DFT (PBEsol) run on Na3Sb (Fm-3m), in the Na3As lattice (remark: without LO-TO splitting) finished: top zone-centre optical mode = 199 1/cm
SevenNet-l3i5 (machine-learned potential) run on MgCdZn4O6 (Cm) (remark: without LO-TO splitting) finished: top zone-centre optical mode = 559 1/cm
EAM (force field) run on B2 W0.5Mo0.5 (Pm-3m), -3% uniaxial deformation along [111] (remark: without LO-TO splitting) finished: top zone-centre optical mode = 230 1/cm
SevenNet-l3i5 (machine-learned potential) run on ZrMoN2 (P-3m1) (remark: without LO-TO splitting) finished: top zone-centre optical mode = 408 1/cm
Tersoff (force field) run on 4H-Ge (P63/mmc) (remark: without LO-TO splitting) finished: top zone-centre optical mode = 330 1/cm [experimental value: Ge (Fd-3m): highest zone-centre phonon 301 cm⁻¹ (Raman spectroscopy)]
MACE-MPA-0 (machine-learned potential) run on Au2PdIn3Sn6 (Cm) (remark: without LO-TO splitting) finished: top zone-centre optical mode = 148 1/cm
SevenNet-l3i5+D3(BJ) (machine-learned potential) run on Sc5GaN6 (P2/m) (remark: without LO-TO splitting) finished: top zone-centre optical mode = 688 1/cm
PET-OMat-S (machine-learned potential) run on FeWSn2 (P21) (remark: without LO-TO splitting) finished: top zone-centre optical mode = 219 1/cm